Calculated properties

Within HSE06, Mg2Te3O8 (C2/c) is found to have a calculated band-gap energy of 4.8 eV.

Hf3FeN (Cmcm) was studied in r²SCAN, where its volume equals 16 Å^3/atom.

Within r²SCAN, strontium dialuminate (C2/c) is found to have an elongation of the Wulff shape of 1.16, a Wulff shape flatness of 1.094, a dominant facet family's share of the equilibrium crystal shape (ECS) area of 30 %, a mean specific surface energy of the Wulff polyhedron of 1.37 J m⁻², a formation energy of a 5 nm nanoparticle of -3.173 eV per atom and a particle sphericity from the Wulff construction of 0.93.

Within r²SCAN, NbSc16Bi15O48 (P1) is found to have a volumetric mass density of 7.20 g/cc, an energy above the lowest-energy combination of other phases of 78 meV/atom and an E_coh per atom of 5.58 eV per atom.

Cu9Pd2La3 (Immm) was studied in r²SCAN+rVV10, where its specific surface energy of the easiest face in its most favourable termination equals 1.09 J m⁻² and its work function Φ for the most stable facet and termination equals 2.54 eV.

Mg2Au (Pnma) was studied in r²SCAN, where its volumetric mass density equals 7.16 g/cc, its energy above the lowest-energy combination of other phases equals -9 meV/atom, its E_coh per atom equals 2.80 eV per atom and its D(EF) equals 0.34 per eV per atom.

Zr2Se (Pnma) was studied in r²SCAN, where its G equals 60 GPa and its modulus of elasticity equals 155 GPa.

Within r²SCAN, AuCu8 (I4/mmm) is found to have a formation energy of 0.0 eV per atom.

Within HSE06, BeCs2Te2 (Ibam) is found to have a calculated band-gap energy of 3.2 eV.

Within r²SCAN, Nb2LiTe4 (P3m1) is found to have a volume of 27 Å^3/atom.

Within r²SCAN+rVV10, Ga3Ti5 (P63/mcm) is found to have a formation energy of -0.5 eV per atom.

ordered Mg0.25Cd0.75Te (Amm2) was studied in the study of doping limits (r²SCAN+rVV10, against HSE06's band edges), where its EC − EF at the n-type doping limit equals -0.12 eV and its p-type dopability limit above the valence band edge equals 0.00 eV.

Within r²SCAN+rVV10, V2ScCs3O8 (P-3m1) is found to have a net magnetization of 0.0 Bohr magnetons per atom.

Within r²SCAN, the (011) surface of NbSi (Immm) is found to have a work function of 4.5 eV.

Within BEEF-vdW, Al2Ag3Rb (Cmcm) is found to have a net magnetization of 0.0 Bohr magnetons per atom.

Within r²SCAN+rVV10, lithium thioindate(010) (Pna21) is found to have a specific surface energy of 0.6 J m⁻².

Bi2Au2Cs(11-1) (P21/m) was studied in r²SCAN+rVV10, where its specific surface energy equals 0.5 J m⁻².

Within r²SCAN, IrHfGe(100) (Pnma) is found to have a specific surface energy of 2.0 J m⁻².

post-perovskite magnesium metagermanate (Cmcm) was studied in py-sc-fermi, on r²SCAN's energies with HSE06's band edges, where its common logarithm of the number of conduction electrons per cubic centimetre at 300 K equals 11.7, its distance of the Fermi level below the conduction band edge (Ec − EF) at 300 K equals 0.41 eV and its base-10 logarithm of the donor concentration in solid solution (atoms/cm³) equals 20.7.

Within r²SCAN+rVV10, Sr2GeSe4 (Ama2) is found to have a K0 of 34 GPa.

Within r²SCAN+U, Ca2Mo3O8 (P-1) (remark: the magnetic order is undecided) is found to have a net magnetization of 0.2 Bohr magnetons per atom.

La11Y12SbO48 (Cm) was studied in r²SCAN, where its G equals 56 GPa and its modulus of elasticity equals 147 GPa.

Within HSE06, corundum-type Ta2Mg4O9 (remark: without LO-TO splitting) is found to have a highest optical phonon frequency at Γ of 830 1/cm. In the lab, it shows a highest zone-centre phonon of 823 cm⁻¹ (powder, 84 K, Raman scattering).

Within r²SCAN, PtBiTe(210) (P213) is found to have a specific surface energy of 0.5 J m⁻².

Within the study of a defect (r²SCAN, against HSE06's band edges, with one trapped carrier's self-interaction removed), P on Se's site in MgZn3Se4 (P-43m) is found to have a defect formation energy at mid-gap under the most favorable growth conditions of 0.78 eV.

Within r²SCAN, Bi4Ti4Hf (I4/m) is found to have a net magnetization of 0.5 Bohr magnetons per atom.

Ta-site Mo in TaLi5O5 (C2/m) was studied in the study of a defect (r²SCAN, against HSE06's band edges), where its defect formation energy at mid-gap under the most favorable growth conditions equals -0.21 eV.

Within r²SCAN, GaCoMn (P3m1) is found to have a volumetric mass density of 8.24 g/cc, an energy above the lowest-energy combination of other phases of 67 meV/atom, an E_coh per atom of 3.79 eV per atom and a D(EF) of 0.48 per eV per atom.

Re6TlSe8Cl3 (P-1) was studied in r²SCAN+rVV10, where its K0 equals 33 GPa.

TcNb3 (P4/mmm) was studied in r²SCAN, where its G equals 69 GPa and its modulus of elasticity equals 187 GPa.

Within r²SCAN, RuNb4Ta4 (C2/m) is found to have a formation energy of -0.2 eV per atom.

Ti6C2O (P42/mnm) was studied in r²SCAN, where its G equals 121 GPa and its modulus of elasticity equals 301 GPa.